Q: What does PBE0@PBE give for BeCd4Zn3Te8 (space group Pm) (+2% biaxial strain in the (100) plane)?
A: The calculated band gap is 2.5 eV.

Q: What does PBE+D3(BJ) give for Mo1 Nb1 Se4 (space group P6̄m2)?
A: The volume is 20 Å³/atom.

Task: estimate the PBEsol result for ZnRh2O4 (space group Fd-3m) (remark: doubtful).
Answer: static permittivity 13

Q: What does LDA give for K2TeBr6 (space group Fm-3m) (at 2 GPa) (remark: without LO-TO splitting)?
A: The top optical phonon is 221 cm-1.

Q: What does LDA give for Mg3CuO4 (space group P2/m)?
A: The density of states within about 0.4 eV of the Fermi level is 0.249 states/eV per atom and the largest spin moment on one atom is 0.000 μB.

Task: estimate the PBE result for a sheet of CuI2.
Answer: density of states within about 0.2 eV of the Fermi level 1.270 states/eV per atom

Task: estimate the PBEsol result for ordered PbHf₀.₅Ti₀.₅O₃ (space group I4/m) (biaxially strained by -1.6% in the (001) plane).
Answer: calculated smallest direct gap 2.184 eV

Q: What does PBEsol give for ordered Ga₀.₅Al₀.₅P₀.₇₅As₀.₂₅ (space group Pm) (+1.2% [100] uniaxial strain)?
A: The mean electron mass is 0.32 m_e.

Task: estimate the HSE06@PBE result for a two-dimensional crystal of Cd1 O4 Sn3 (cell parameters taken from Sn₃ZnO₄).
Answer: calculated band gap 2.2 eV

Task: estimate the HSE06 result for a two-dimensional crystal of Ge1 S1 Se2 Te1 Zn3.
Answer: calculated band gap 2.1 eV

Q: What does r2SCAN give for As8 B1 Ga7 (space group Pm)?
A: The lowest optical phonon at the zone centre (negative if imaginary) is 63.01 cm⁻¹.

Q: What does Tersoff (force field) give for 4H-SiC (space group P63mc) (+1% biaxial strain in the (0001) plane)?
A: The energy relative to the unstrained cell is 3.753 meV/atom and the mean in-plane stress, positive in tension is 5.848 GPa.

Q: What does MACE-MPA-0 (machine-learned potential) give for ordered KTa₀.₅Nb₀.₅O₃ (space group P4/mmm) (remark: without LO-TO splitting)?
A: The top optical phonon is 801 cm-1.

Task: estimate the rSCAN result for Cu2 In1 O4 Sc1 (space group C2/m) (remark: doubtful: it includes the strain energy of another functional's geometry).
Answer: energy of formation -1.9 eV/atom

Q: What does r2SCAN give for Pb3 S2 Se1 (space group P3̄m1) (+1.5% [0001] uniaxial strain)?
A: The lowest optical phonon at the zone centre (negative if imaginary) is 10.48 cm⁻¹.

Task: estimate the PBE result for YScNb2O8 (space group P1) (-1% uniaxial strain along [010]).
Answer: energy relative to the unstrained cell 0.757 meV/atom and uniaxial stress, positive in tension -1.958 GPa

Task: estimate the PBEsol result for HfZrTi2S8 (space group Pm) (-1.2% biaxial strain in the (001) plane).
Answer: longest distance from S to its first shell of neighbours 2.826 Å and strain normal to the (001) plane 1.185 %

Task: estimate the r2SCAN result for α-germanium(IV) nitride (biaxially strained by -1% in the (0001) plane).
Answer: volume 12 Å³/atom

Q: What does PBE give for Li18Si3Ge5 (space group P3m1)?
A: The density of states within about 0.4 eV of the Fermi level is 0.203 states/eV per atom.

Task: estimate the PBEsol result for ordered CdS₀.₂Se₀.₈ (space group R3m).
Answer: mean electron mass 0.06 m_e

Q: What does rev-vdW-DF2 give for MoSeTe (space group P3m1) (+4.5% shear strain between [11-20] and [0001])?
A: The energy relative to the unstrained cell is 2.426 meV/atom and the shear stress is 0.623 GPa.

Q: What does PET-OMAD-S (machine-learned potential) give for Al5 Mg2 (space group C2/m)?
A: The lowest optical phonon at the zone centre (negative if imaginary) is 110.4 cm⁻¹.

Q: What does MACE-MPA-0 (machine-learned potential) give for Bi4 O8 Pb1 Sr1 (space group Amm2)?
A: The volume is 17 Å³/atom.

In experiments on unstrained Ga1 In1 O3 (β-Ga2O3 type, C2/m), the band gap is 3.3 eV (approximate).
Task: estimate the HSE06@PBE result for Ga1 In1 O3 (space group R3c) (biaxially strained by -1.5% in the (112̄0) plane).
Answer: calculated smallest direct gap 3.119 eV

Q: What does rev-vdW-DF2 give for h-boron nitride (space group P6₃/mmc) (biaxially strained by -3% in the (0001) plane)?
A: The energy relative to the unstrained cell is 58.97 meV/atom and the mean in-plane stress, positive in tension is -37.51 GPa.

Task: estimate the LDA result for Cu4 Sc1 Y3 (space group Im3̄m) (biaxially strained by -3% in the (001) plane).
Answer: density of states within about 0.2 eV of the Fermi level 0.620 states/eV per atom and mean in-plane stress, positive in tension -4.077 GPa

In the lab, unstrained ZnS (16-layer polytype, P63mc) shows a volume of 19.78 Å³/atom (diffraction).
Task: estimate the r2SCAN result for zinc sulphide (space group P6₃mc) (biaxially strained by -1.6% in the (0001) plane).
Answer: volume 19 Å³/atom

Task: estimate the TPSS result for Ge2 Pd3 Si2 Zr1 (space group Pm) (remark: doubtful: it includes the strain energy of another functional's geometry).
Answer: energy of formation -0.4 eV/atom

As measured, Cd0.25Zn0.75O (alloy, P63mc) has a band gap of 2.46 eV (film, near-band-edge luminescence).
Task: estimate the HSE06@PBE result for ordered Cd₀.₂₅Zn₀.₇₅O (space group Amm2).
Answer: calculated smallest direct gap 1.944 eV

Task: estimate the r2SCAN result for InCu7O4 (space group C2/m) (-2% biaxial strain in the (001) plane) (remark: without LO-TO splitting).
Answer: top optical phonon 665 cm-1

Q: What does PBEsol give for face-centered cubic titanium (under an applied pressure of 2 GPa) (remark: doubtful: it includes the strain energy of another functional's geometry)?
A: The enthalpy relative to the P6/mmm structure is 72.70 meV/atom.

Q: What does PET-OMat-S (machine-learned potential) give for Cd1 Pb1 Se2 (space group P4/mmm)?
A: The shear modulus (Hill average) is 25.13 GPa, the Young's modulus (Hill average) is 64.19 GPa, the elastic constant C11 is 80.37 GPa, the elastic constant C12 is 45.86 GPa, the elastic constant C13 is 18.09 GPa and the elastic constant C33 is 107.4 GPa.